Task: estimate the PBEsol result for NdCu2BiO2Se2 (space group P4mm).
Answer: atomic volume 16.7 Å³ per atom

Task: estimate the PET-OMat-S (machine-learned potential) result for MnRu3 (space group Pmmn) (-1.2% biaxial strain in the (001) plane).
Answer: strain energy per atom 6.741 meV per atom and half-trace of the in-plane stress tensor (compression negative) -7.082 GPa

Q: What does PET-OMat-S (machine-learned potential) give for Co2AgSn4 (space group R-3m)?
A: The formation energy per atom is -0.04 eV/atom.

Q: What does PBEsol give for Ba3RhC3N3 (space group P63/m) (under uniaxial strain of +0.8% in the [11-20] direction)?
A: The conduction-band effective mass is 0.74 m₀.

Q: What does PET-OMAD-S (machine-learned potential) give for silicon (space group R-3m)?
A: The atomic volume is 14.0 Å³ per atom.
When Si (Fd-3m) is measured, the volume is 20.02 Å³/atom (diffraction).

Task: estimate the HSE06 result for Zr2CoPtCu2Sn2 (space group P-4m2).
Answer: D(E) averaged from about 0.2 eV below to about 0.2 eV above EF 0.223 states/eV per atom, shear modulus (VRH average) 45.84 GPa, Young's modulus (Voigt–Reuss–Hill average) 125.2 GPa, second-order elastic constant C11 237.1 GPa, second-order elastic constant C12 87.80 GPa and second-order elastic constant C13 140.7 GPa

Q: What does PBEsol give for Cu2MgCl4 (space group Aem2) (at 1 GPa) (remark: doubtful)?
A: The reciprocal of the direction-averaged inverse hole effective mass is 1.575 m₀.

Q: What does DSH give for SiSeS (space group Pbcm) (Pbcm-ordered, unlike-pair fraction 67%)?
A: The computed direct band gap is 4.564 eV.

Q: What does PBEsol+SOC give for CoPd2 (space group C2/m) ((010)-layered antiferromagnetic order)?
A: The computed energy band gap is 0.00 eV.

Task: estimate the PET-OMAD-S (machine-learned potential) result for La4RhAg2In (space group R-3m).
Answer: lowest zone-centre optic mode frequency (negative when imaginary) 39.41 cm-1

Task: estimate the MACE-MPA-0 (machine-learned potential) result for MnSn4 (space group Fmmm).
Answer: atomic volume 25.3 Å³ per atom

Q: What does TPSS give for WSO6 (space group Cmmm) (remark: doubtful: it includes the strain energy of another functional's geometry)?
A: The formation energy per atom is -1.08 eV/atom.

Task: estimate the PBEsol result for sodium hexafluoroiridate(IV) (space group P-31m) (15 GPa).
Answer: computed energy band gap 0.00 eV

Q: What does HSE06 give for Cs3RbOI2 (space group Immm) (constrained to the Cs3RbOBr2 lattice)?
A: The computed energy band gap is 2.05 eV.

Q: What does r²SCAN+rVV10 give for CaCoSb2 (space group P4/nmm) (at 6 GPa)?
A: The magnetic moment is 0.21 μ_B/atom.

Q: What does CHGNet 0.3.0 (machine-learned potential) give for Sr3Fe2CuO8 (space group Pmmm)?
A: The lowest zone-centre optic mode frequency (negative when imaginary) is -154.2 cm-1.